Task: estimate the SevenNet-0+D3(BJ) (machine-learned potential) result for In2O2ClBr in Pmm2.
Answer: lowest zone-center optical phonon frequency (negative if imaginary) 39.68 cm⁻¹

Task: estimate the DFT-PBE result for BAl7N8 in Pm.
Answer: lowest zone-center optical phonon frequency (negative if imaginary) -283.3 cm⁻¹, average high-frequency dielectric constant 4.675 and static refractive index n(0) averaged over directions 2.162

Task: estimate the r²SCAN+D3(BJ) result for Ga2TeSe in P-6m2 (at 1 GPa).
Answer: lowest zone-center optical phonon frequency (negative if imaginary) 22.88 cm⁻¹

Q: What does DFT-PBE give for Lu2O2S in P-3m1?
A: The lowest zone-center optical phonon frequency (negative if imaginary) is 101.7 cm⁻¹, the average high-frequency dielectric constant is 5.048, the static refractive index n(0) averaged over directions is 2.247 and the birefringence n_∥ − n_⊥ relative to the optic axis is -0.016.

As measured, GeO2 (P42/mnm) has an electronic permittivity of 4.4 (along c) and a refractive index of 2.05 (tetragonal, rutile).
Task: estimate the DFT (LDA) result for rutile GeO2 in P42/mnm.
Answer: lowest zone-center optical phonon frequency (negative if imaginary) 154.1 cm⁻¹, average high-frequency dielectric constant 4.271 and static refractive index n(0) averaged over directions 2.067

Task: estimate the SevenNet-0+D3(BJ) (machine-learned potential) result for Li3SrGaTe4 in P-43m.
Answer: lowest zone-center optical phonon frequency (negative if imaginary) 32.04 cm⁻¹

Q: What does MACE-MPA-0 (machine-learned potential) give for Sr5OSe4 in I4/mmm?
A: The lowest zone-center optical phonon frequency (negative if imaginary) is -132.9 cm⁻¹.

Task: estimate the SevenNet-0 (machine-learned potential) result for CoPdNi in P3m1.
Answer: lowest zone-center optical phonon frequency (negative if imaginary) 73.31 cm⁻¹

Q: What does PW91 give for a sheet of GaS (on the lattice of GaSe)?
A: The lowest zone-center optical phonon frequency (negative if imaginary) is 67.30 cm⁻¹.

Task: estimate the DFT-PBEsol result for HfZrCN in P4/mmm (at 3 GPa).
Answer: lowest zone-center optical phonon frequency (negative if imaginary) 189.7 cm⁻¹

Q: What does SevenNet-0 (machine-learned potential) give for PbSnZr2O6 in R3m?
A: The lowest zone-center optical phonon frequency (negative if imaginary) is 39.59 cm⁻¹.

Task: estimate the DFT-r2SCAN result for Al2Cu in P-3m1.
Answer: lowest zone-center optical phonon frequency (negative if imaginary) 164.8 cm⁻¹